When rock-salt AgCl (space group Fm-3m) (+1.5% uniaxial strain along [110]) is calculated with GFN1-xTB (tight binding) (remark: doubtful), the hole eff. mass (directional harmonic avg.) is 0.932 mₑ. We ran DFT-PBEsol on Ga4Al4N7Sb (space group Cm) and found that its calculated density is 5.025 g/cm^3, its mean nearest-neighbour distance is 1.951 Å, its unit-cell edge length a is 22.57 Å, its lattice parameter b is 3.196 Å, its unit-cell edge length c is 5.742 Å and its β (conventional cell) is 104.5 °. We ran DFT-PBE on LaAlO3 (space group P3m1) and found that its theoretical Eg (direct) is 2.471 eV. In experiments on LaAlO3 (perovskite, R-3c), the band gap is 5.6 eV. When Y2MgP2Br2 (space group R3m) is calculated with DFT (LDA), the hole eff. mass (directional harmonic avg.) is 1.580 mₑ. We ran DFT-PBE on TaB2 (space group P6/mmm) (using the VB2 cell parameters) and found that its D(E) averaged from about 0.2 eV below to about 0.2 eV above EF is 0.236 states/eV per atom, its ⟨vF⟩ is 11.07 10⁵ m/s, its direction-averaged Drude plasma frequency is 9.999 eV, its free-carrier plasma energy in the ab plane is 9.656 eV, its c-axis Drude plasma frequency is 10.65 eV and its product of resistivity and electron mean free path, averaged over directions is 5.770 10⁻¹⁶ Ω m². When TaBGe2 (space group R3m) is calculated with DFT-PBE, the mean atomic volume is 16.3 Å3/atom. When NaBaZrBiO6 (space group F-43m) (-0.5% biaxial strain in the (001) plane) is calculated with vdW-DF-C09 (remark: doubtful), the electron effective mass m* is 0.34 mₑ. When LiNbO3 (space group C2/c) is calculated with DFT-PBE, the mean atomic volume is 12.4 Å3/atom. Measurements on LiNbO3 (R3c) find a volume of 10.63 Å³/atom (293 K, diffraction). When LiCuO (space group I4/mmm) is calculated with PW91, the mean atomic volume is 11.8 Å3/atom. Experiment gives it a volume of 11.50 Å³/atom (diffraction). When CoPtAl2 (space group P4/mmm) is calculated with DFT (LDA), the D(E) averaged from about 0.2 eV below to about 0.2 eV above EF is 0.533 states/eV per atom, the ⟨vF⟩ is 4.470 10⁵ m/s, the spin polarization P close to the Fermi level is -2.67 % and the largest atomic spin magnetic moment is 0.552 μ_B. We ran DFT-PBE on Fe2GaO4 (space group Imma) ((001) plane strained biaxially by +2.4%) and found that its magnetic moment per atom is 0.05 Bohr magnetons per atom. Measurements on unstrained Fe2GaO4 (spinel, Fd-3m) find a saturation moment per atom of 0.679 μB (quenched). When Ta3Nb3CN5 (space group Cm) ((001) plane strained biaxially by -1.6%) is calculated with DFT-PBE, the D(E) averaged from about 0.4 eV below to about 0.4 eV above EF is 0.262 states/eV per atom. When Sn2GeSe3 (space group P-3m1) ((10-10) plane strained biaxially by +3%) is calculated with DFT-PBEsol, the E(ε) − E(0) is 12.80 meV/atom and the ⟨σ∥⟩ (tension positive) is 2.602 GPa. When YSc4N5 (space group C2/m) ((010) plane strained biaxially by -4.5%) is calculated with PET-OMAD-S (machine-learned potential), the E(ε) − E(0) is 70.47 meV/atom and the ⟨σ∥⟩ (tension positive) is -22.74 GPa. When ordered Hf0.25Ti0.25Zr0.5O2 (space group P-42m) (uniaxial strain ε = -3% along [001]) is calculated with optB88-vdW, the E(ε) − E(0) is 10.76 meV/atom and the stress along the uniaxial loading direction (positive for tension) is -10.39 GPa. We ran DFT-PBEsol on BaSrZrTiO6 (space group Pmm2) and found that its mean atomic volume is 13.4 Å3/atom. We ran PBE0 on CaZn2P2 (space group P-3m1) (-3% biaxial strain in the (10-10) plane) and found that its theoretical Eg (direct) is 2.511 eV. We ran DFT-PBE on TiNbSi4 (space group Amm2) (remark: without LO-TO splitting) and found that its ω_max(Γ) is 447 1/cm. We ran DFT-PBEsol on ordered Sn0.0625Ge0.1875Si0.75 (space group Cm) ((100) plane strained biaxially by +1.6%) and found that its longest Ge–X distance (X = first-shell neighbor) is 2.458 Å and its out-of-plane strain normal to (100) is -1.010 %. When ordered W0.25Mo0.75S2 (space group Imm2) (uniaxial strain ε = -3% along [001]) is calculated with PET-OMat-S+D3(BJ) (machine-learned potential), the E(ε) − E(0) is 10.42 meV/atom and the stress along the uniaxial loading direction (positive for tension) is -6.442 GPa. We ran DFT-PBE on YSc2N3 (space group P-3m1) and found that its mean atomic volume is 12.6 Å3/atom. We ran DFT-PBEsol on rock-salt SiC (space group Fm-3m) and found that its D(E) averaged from about 0.2 eV below to about 0.2 eV above EF is 0.139 states/eV per atom, its VRH shear modulus G is 212.8 GPa, its Hill-averaged Young's modulus is 500.9 GPa, its elastic stiffness c11 is 420.6 GPa, its elastic stiffness c12 is 177.1 GPa and its elastic stiffness c44 is 309.3 GPa. Experimentally, SiC (phase not stated) has a shear modulus of 181 GPa (ceramic, 99.99% purity). Experimentally, SiC (α, P63mc) has a Young's modulus of 490 GPa (single crystal, whisker, tensile modulus along whisker axis). We ran SCAN on TiMo (space group Cmmm) (+1% biaxial strain in the (001) plane, other dimensions held) and found that its D(E) averaged from about 0.2 eV below to about 0.2 eV above EF is 1.148 states/eV per atom and its ⟨vF⟩ is 4.487 10⁵ m/s. When PtSi (space group P213) is calculated with revPBE, the theoretical bandgap is 0.00 eV. When PtSi (phase not stated) is measured, the band gap is 0 eV (metallic, no gap). When ordered NaCl0.5Br0.5 (space group R-3m) is calculated with DFT (LDA), the elastic stiffness c33 is 43.93 GPa, the elastic stiffness c44 is 20.63 GPa, the Hill-averaged Poisson ratio is 0.268, the isotropic aggregate VP is 4.081 km s⁻¹, the transverse wave speed cT in a polycrystalline solid is 2.296 km s⁻¹ and the θD^el is 270.4 K. We ran DFT-PBE on Ba2ZrPbO6 (space group P4/mmm) and found that its electron effective mass m* is 0.29 mₑ. We ran DFT (LDA) on A7 Sb ((0001) plane strained biaxially by +0.75%) (remark: doubtful) and found that its D(E) averaged from about 0.2 eV below to about 0.2 eV above EF is 0.082 states/eV per atom. When β-Ge3N4 (space group P63/m) is calculated with WC, the theoretical Eg (direct) is 2.144 eV. We ran DFT (r2SCAN) on CrTiCN (space group Cm) (under +3.6% shear between [001] and [010]) and found that its magnetic moment per atom is 0.00 Bohr magnetons per atom. We ran optB88-vdW on InGaO3 (space group R3c) and found that its mean atomic volume is 11.5 Å3/atom. Experimentally, InGaO3 (P63/mmc) has a volume of 11.42 Å³/atom (diffraction). When Ru3PtNiSi5 (space group P4mm) is calculated with DFT (r2SCAN), the D(E) averaged from about 0.2 eV below to about 0.2 eV above EF is 0.232 states/eV per atom. We ran DFT-PBE on CuH (space group P63mc) ((10-10) plane strained biaxially by -1%) and found that its mean atomic volume is 7.9 Å3/atom. Experiment gives unstrained CuH (P63mc) a volume of 8.36 Å³/atom (diffraction).